Q: What does r2SCAN with HSE06 band edges give for LiNbO3-type MgSnO₃?
A: The p-type doping limit above the VBM is 1.98 eV and the n-type doping limit (E_CBM − EF) is -0.28 eV.

Task: estimate the r2SCAN result for Ti₆Si₂P (10-10) (P-62m, hexagonal) (outermost layer Ti, subsurface Si).
Answer: surface energy γ 2.52 J/m²

Q: What does r2SCAN with HSE06 band edges give for F on O's site in rutile HfO2 (P42/mnm)?
A: The full width at half maximum of the emission band at 300 K for hole capture at charge 0 is 0.63 eV.

Task: estimate the r2SCAN with HSE06 band edges result for a scandium self-interstitial in YSc₃O₆ (P2₁/m, monoclinic) (remark: further charges may be stable).
Answer: ZPL for capture of a valence-band hole (initial charge state +2) 3.31 eV, Franck–Condon relaxation energy on hole trapping by the +2 charge state 0.73 eV, mean phonon energy Eph for capture of a hole by the +2 charge state 72 meV, Huang–Rhys factor (lower bound) for hole capture in the +2 charge state 10.2, classical NMP hole-capture barrier (initial charge state +2) 2.27 eV and peak photon energy emitted if hole capture by the +2 charge state is radiative 2.58 eV

Task: estimate the r2SCAN result for FePdTeO₆ (101) (P4₂nm, tetragonal) (outermost layer FeO, subsurface O, from the bulk band edges).
Answer: electron affinity χ 5.42 eV

Task: estimate the HSE06 result for a missing silicon atom next to an aluminum dopant on a silicon site in zinc-blende SiC (remark: Al_Si–v_Si(-1) can rearrange into a lower defect; Al_Si–v_Si can rearrange into a lower defect; v_Si can rearrange into a lower defect).
Answer: E_bind (> 0 is attractive) for (Al_Si–v_Si)′ from Al_Si′ + v_Si× -0.10 eV

Q: What does r2SCAN+rVV10 give for a small electron polaron in ScSiSe₃ (R-3, rhombohedral) (remark: no self-trapped carrier was found)?
A: The EST is 0.00 eV.

Q: What does r2SCAN give for BaMg(CO3)2 (R-3m)?
A: The volume is 12.1 Å^3/atom.
As measured, it has a volume of 12.21 Å³/atom (diffraction).

Task: estimate the r2SCAN+rVV10 result for Ag2Al2Te3Se (C2).
Answer: volume 28.7 Å^3/atom

Task: estimate the r2SCAN with HSE06 band edges result for a magnesium dopant on a praseodymium site in PrInO₃ (Pnma, orthorhombic).
Answer: number of unpaired spins in the +1 charge state (4f electrons not counted) 0.00, number of unpaired spins in the 0 charge state (4f electrons not counted) 1 and number of unpaired spins in the -1 charge state (4f electrons not counted) 0.00

Task: estimate the r2SCAN result for A15 Mo₃Si (100) (Pm-3n, cubic) (outermost layer a half-occupied layer of Mo, subsurface Mo₂Si).
Answer: outward relaxation of surface Mo atoms relative to the slab center -0.21 angstrom

Q: What does r2SCAN with HSE06 band edges give for a sulfur dopant on a selenium site in PtGeSe (Pca2₁, orthorhombic) (under the most favorable growth conditions for the defect)?
A: The ΔEf(q = 0) with the Fermi energy at the VBM is 0.15 eV.

Q: What does r2SCAN give for TaRuPd₂ (111) (P4/mmm, tetragonal) (outermost layer TaRuPd₂, subsurface TaRuPd₂)?
A: The surface energy γ is 2.21 J/m².

Task: estimate the HSE06 result for a disordered solid solution of CdTeS (S content 62.9%) (F-43m, cubic).
Answer: computed SOC-corrected band gap 1.48 eV, computed bandgap bowing coefficient b 1.28 eV and band gap bowing with SOC 1.47 eV

Q: What does HSE06 give for double perovskite Sr₂CuWO₆ (001) (outermost layer CuWO₄, subsurface O, from the bulk band edges)?
A: The electron affinity χ is 3.21 eV.

Task: estimate the r2SCAN result for PtSn₄ (Ccce, orthorhombic).
Answer: nearest-neighbour Pt–Sn distance 2.80 angstrom

Q: What does r2SCAN with HSE06 band edges give for a missing oxygen atom in fresnoite (Ba₂TiSi₂O₈) (2a site at x = 0, y = 0, z = 0.78, growth conditions giving the lowest defect formation energy) (remark: further charges may be stable)?
A: The midgap formation energy is -1.67 eV.

Q: What does HSE06 give for a missing gallium atom in BaGa₂Se₄ (Cccm, orthorhombic) (remark: further charges may be stable)?
A: The (3+/2+) charge transition level above the VBM is 0.01 eV, the (3+/2+) charge transition level below the CBM is 2.81 eV, the (2+/+) charge transition level above the VBM is 0.67 eV, the (2+/+) charge transition level below the CBM is 2.14 eV, the (+/−) charge transition level above the VBM is 1.16 eV and the (+/−) charge transition level below the CBM is 1.65 eV.

Q: What does r2SCAN give for Cd₂BeO₃ (110) (Cmc2₁, orthorhombic) (outermost layer O, subsurface CdBeO)?
A: The surface energy γ is 1.11 J/m².

Task: estimate the r2SCAN+rVV10 with HSE06 band edges result for S on Cd's site in Hg3CdS4 (I-42m) (remark: further charges may be stable).
Answer: (2+/+) charge transition level above the VBM 0.20 eV, (2+/+) charge transition level below the CBM 0.62 eV, (+/0) charge transition level above the VBM 0.62 eV and donor ionization energy (+/0) 0.20 eV

Q: What does r2SCAN+rVV10 give for the (100) surface of Ba2Ge2Te5 (Pna21) (ending in 2 Te over Ba)?
A: The half the trace of the surface stress tensor (tensile positive) is 0.0 N/m.

Q: What does r2SCAN give for a strontium dopant on a lanthanum site next to an aluminum dopant on a lanthanum site in A-La₂O₃?
A: The E_bind (> 0 is attractive) for (Al_La–Sr_La)× from Al_La• + Sr_La′ is 0.31 eV and the E_bind (> 0 is attractive) for (Al_La–Sr_La)′ from Al_La× + Sr_La′ is 0.16 eV.

Task: estimate the r2SCAN+rVV10 result for C₃H₆MnN₄O₄ (110) (Pca2₁, orthorhombic) (outermost layer H, subsurface H₃O).
Answer: surface energy γ 0.39 J/m²

Q: What does r2SCAN+rVV10 give for ordered ZrSe₁.₅S₀.₅ (Pmn2₁, orthorhombic)?
A: The lattice strain on going from bulk to free-standing monolayer is 0.0 %, the interlayer distance in the bulk crystal is 6.21 angstrom and the nearest atom-pair distance across the interlayer gap is 3.74 angstrom.

Task: estimate the HSE06 result for an aluminum dopant on a germanium site in AgGeSiP₃ (Cm, monoclinic).
Answer: acceptor ionization energy (0/−) 0.04 eV and (0/−) charge transition level below the CBM 0.27 eV

Q: What does HSE06 give for ordered CdTe₀.₅Se₀.₅ (10-10) (P3m1, trigonal) (outermost layer CdSe, subsurface CdTe, from the bulk band edges)?
A: The electron affinity χ is 4.68 eV.

Task: estimate the r2SCAN with HSE06 band edges result for a lithium dopant on a cadmium site in Ag₂CdSiS₄ (Pmn2₁, orthorhombic) (under the most favorable growth conditions for the defect) (remark: further charges may be stable).
Answer: ΔEf(q = +1) with the Fermi energy at the VBM 1.41 eV and ΔEf(q = -1) with the Fermi energy at the VBM 0.85 eV

Q: What does HSE06 give for a missing aluminum atom next to a silicon dopant on an aluminum site in rhombohedral perovskite LaAlO₃ (remark: the host may rearrange around Si_Al–v_Al(+1))?
A: The total magnetic moment in charge state +1 is 1 μB.

Q: What does r2SCAN+rVV10 with HSE06 band edges give for Ag vacancy in KAgHfTe2Se (P21/m)?
A: The acceptor ionization energy (0/−) is 0.03 eV and the (0/−) charge transition level below the CBM is 0.59 eV.

Task: estimate the r2SCAN result for MnN (111) (F-43m, cubic) (outermost layer N, subsurface Mn).
Answer: work function 5.18 eV

Q: What does r2SCAN+rVV10 give for Sr₅Al₂As₆ (110) (Pbam, orthorhombic) (outermost layer Al, subsurface As, from the bulk band edges)?
A: The electron affinity χ is 3.88 eV.

Q: What does r2SCAN+U give for the (112) surface of beta-CrPO4 (Cmcm) (ending in O over O, from the bulk band edges)?
A: The IP is 7.57 eV.